Calculated properties

When In3P2As in I-4m2 is calculated with PBEsol, the bulk modulus B_0 is 64 GPa. We ran PET-OMat-S (machine-learned potential) on SnPbSi4Ge6 in C2 and found that its bulk modulus B_0 is 57 GPa. When Nb4Zn2AgAl6Si3 in Pmm2 is calculated with PET-OMat-S (machine-learned potential), the bulk modulus B_0 is 128 GPa. When Br₃Cl₃Cs₂Sn in Fmm2, no. 42 is calculated with PET-OMat-S (machine-learned potential), the bulk modulus B_0 is 8 GPa. We ran EAM (force field) on AgPb in Pm3̄m, no. 221 and found that its bulk modulus B_0 is 67 GPa. We ran PET-OMat-S (machine-learned potential) on Fe2NiB3 in Cmcm and found that its bulk modulus B_0 is 257 GPa. We ran PBE on Mg4CdS5 in R3m and found that its bulk modulus B_0 is 55 GPa. When Al₃Co₂ in C2/m, no. 12 is calculated with PET-OMat-S (machine-learned potential), the bulk modulus B_0 is 105 GPa. We ran PBE on CHf₄N in Cmmm, no. 65 and found that its bulk modulus B_0 is 185 GPa. When Li₃Te₃Tl in Pm3̄m, no. 221 is calculated with PBEsol, the bulk modulus B_0 is 30 GPa. We ran PET-OMat-S (machine-learned potential) on CuAu-ordered AsGa₂Sb and found that its bulk modulus B_0 is 51 GPa. We ran PBEsol on CdO₂Zn in P3m1, no. 156 and found that its bulk modulus B_0 is 117 GPa. We ran MACE-MPA-0 (machine-learned potential) on NiAgIn3 in P3m1 and found that its bulk modulus B_0 is 71 GPa. When LaThW2B8 in Amm2 is calculated with PET-MAD-S 1.6 (machine-learned potential), the bulk modulus B_0 is 201 GPa. When Cd3HgZnTe5 in Cm is calculated with Stillinger-Weber (force field), the bulk modulus B_0 is 45 GPa. When rock-salt europium monoxide is calculated with PBE, the bulk modulus B_0 is 97 GPa. Measurements on it find a bulk modulus of 110 GPa. When Sn2GeSi in R3m is calculated with PBE, the bulk modulus B_0 is 50 GPa. When Al₂Cu₃Pt₅ in C2/m, no. 12 is calculated with SevenNet-l3i5 (machine-learned potential), the bulk modulus B_0 is 186 GPa. When TaAsP in C2/m is calculated with PET-OMat-S (machine-learned potential), the bulk modulus B_0 is 129 GPa. When Zn4Sn2SiGeN8 in P1 is calculated with PET-OMAD-S+D3(BJ) (machine-learned potential), the bulk modulus B_0 is 169 GPa. When S₄Se₄Sn₃Ti in R3m, no. 160 is calculated with PET-OMat-S (machine-learned potential), the bulk modulus B_0 is 36 GPa. When Al₄BaGe₃SiZr in Pm, no. 6 is calculated with MACE-MPA-0 (machine-learned potential), the bulk modulus B_0 is 66 GPa. When KO₃RbSn₂ in R3̄m, no. 166 is calculated with LDA, the bulk modulus B_0 is 34 GPa. When Ge₇Si₅ in Cm, no. 8 is calculated with PBE, the bulk modulus B_0 is 72 GPa.